At the HSE06 level, Nb3W4Mo intermetallic (P4/mmm) shows an electronic density of states near the Fermi level (within about 0.2 eV) of 0.413 states/eV per atom.
At the HSE06 level, barium yttrium fluoride (BaYF5) (P4/mmm) (-1.5% biaxial strain in the (001) plane) shows a calculated Eg (direct) of 8.746 eV.
According to optB86b-vdW, Fr2WOCl5 (I4mm) (+3% biaxial strain in the (001) plane) (remark: doubtful: the average over energy may be far from the value at the Fermi level itself, and can even change the other way) has an electronic density of states near the Fermi level (within about 0.2 eV) of 0.548 states/eV per atom.
According to HSEsol, NbTaWMo (Pmmm) has a lowest q = 0 optical phonon frequency ν_opt (minus sign if imaginary) of 159.2 cm^-1.
According to GFN1-xTB (tight binding), SiC (Imm2) (at 15 GPa) has a lowest q = 0 optical phonon frequency ν_opt (minus sign if imaginary) of 242.6 cm^-1.
At the PBEsol level, cubic double perovskite Sr2MgMoO6 shows a static dielectric constant κ of 37.4.
At the vdW-DF-C09 level, AlGaSe5 (I-4) shows an atomic volume of 24.2 Å^3/atom.
At the PBEsol level, iron cobalt palladium nitride (FeCo2PdN) (P4/mmm) (+3.38% shear strain between [110] and [001]) shows an electronic density of states near the Fermi level (within about 0.2 eV) of 0.918 states/eV per atom, a spin polarization P close to the Fermi level of -59.63 %, a maximum local spin moment of 2.505 μB, an E_strained − E_unstrained of 3.454 meV/atom and a τ of 3.054 GPa.
At the PBEsol level, MgHgCdS3 (Imm2) shows an atomic volume of 24.2 Å^3/atom.
At the MS1 level, pyrite-type SnO2 shows an atomic volume of 11.2 Å^3/atom. In the lab, SnO2 (P42/mnm) shows a volume of 11.92 Å³/atom (diffraction).
At the r2SCAN+rVV10 level, ordered W0.25Mo0.75Te2 (Imm2) (-1.5% biaxial strain in the (010) plane) shows an atomic volume of 25.1 Å^3/atom.
At the HSEsol+SOC level, PbCd4Te2Se3 (Cm) shows a calculated Eg (direct) of 1.924 eV.
According to r2SCAN+D3(BJ)-ATM, K4AgCl5 (R-3m) has an atomic volume of 28.1 Å^3/atom.
At the SG4 level, Sr3CaRh6Zn2 intermetallic (R3m) shows an electronic density of states near the Fermi level (within about 0.4 eV) of 0.909 states/eV per atom and an excess enthalpy over a mechanical mixture of R-3m Sr2Rh3Zn and R-3m Ca2Rh3Zn of 4.441 meV/atom.
At the PBEsol level, Eu4Pt intermetallic (P2/m) shows a polycrystalline longitudinal elastic wave velocity vl of 2.103 km s⁻¹, a shear sound speed (polycrystalline) of 1.146 km s⁻¹ and a Debye temperature (elastic) of 115.8 K.
According to LDA, Ta3Ru (Pm-3n) (on the lattice of Mo3Ru) has an electronic density of states near the Fermi level (within about 0.2 eV) of 0.596 states/eV per atom.